Calculated properties

Within HSEsol, a freestanding sheet of nickel oxide (at the lattice parameters of SnO) is found to have a largest spin moment on one atom of 0.000 μB.

Within DFT (PBE), GaNiK₂As₂ (Cmce, orthorhombic) is found to have a largest spin moment on one atom of 0.000 μB.

Within DFT (PBE), CoFeF₄ (Cmmm, orthorhombic) (-2.4% strain along the [010] axis, no transverse cell relaxation) is found to have a largest spin moment on one atom of 3.621 μB.

YV4Al8 (I4/mmm) was studied in DFT (PBE), where its largest spin moment on one atom equals 0.000 μB.

Measurements on CaCr2O4 (Pnma) find an ordered moment of 2.88 μB (for Cr, 1.5 K, neutron powder diffraction). Within PBEsol+U, calcium chromite (Fd-3m, cubic) (FM) is found to have a largest spin moment on one atom of 2.799 μB.

NaMnH3 (Pm-3m) was studied in DFT (PBEsol) (remark: not the ground state), where its largest spin moment on one atom equals 3.764 μB.

Mn₂Ti₄Sr₃O₁₅ (C2/m, monoclinic) was studied in PBE+U, where its largest spin moment on one atom equals 3.270 μB.

manganese(II) chloride (C2/m, monoclinic) was studied in HSE06 hybrid DFT, where its largest spin moment on one atom equals 4.507 μB.

CrKAs₂S₇ (C2, monoclinic) ((001) biaxial strain, ε_∥ = +2.4%, ε_⊥ = 0) was studied in DFT (PBEsol), where its largest spin moment on one atom equals 2.688 μB, its energy relative to the unstrained cell equals 5.193 meV/atom and its mean in-plane stress, positive in tension equals 1.438 GPa.

K3PdCoO4 (Cmcm) was studied in PBE+U, where its largest spin moment on one atom equals 1.850 μB.

Within PBE+U, MnCoLiO₃ (P-1, triclinic) is found to have a largest spin moment on one atom of 3.910 μB.

Within HSE06 hybrid DFT, FeNa₄O₃ (Cc, monoclinic) is found to have a largest spin moment on one atom of 3.574 μB.

Co₂Rb₄O₅ (C2/c, monoclinic) was studied in r2SCAN meta-GGA, where its largest spin moment on one atom equals 2.810 μB.

Within DFT (PBEsol), SnTi₂MnO₆ (R3, rhombohedral) (+1% (0001) biaxial strain) is found to have a largest spin moment on one atom of 4.295 μB, an energy relative to the unstrained cell of 1.929 meV/atom and a mean in-plane stress, positive in tension of 3.069 GPa.

VLiP₃O₁₀H (C2, monoclinic) was studied in DFT (PBEsol), where its largest spin moment on one atom equals 1.484 μB.

Within DFT (PBE), Fe₃Y₂LuGe₆ (Cmmm, orthorhombic) is found to have a largest spin moment on one atom of 1.790 μB.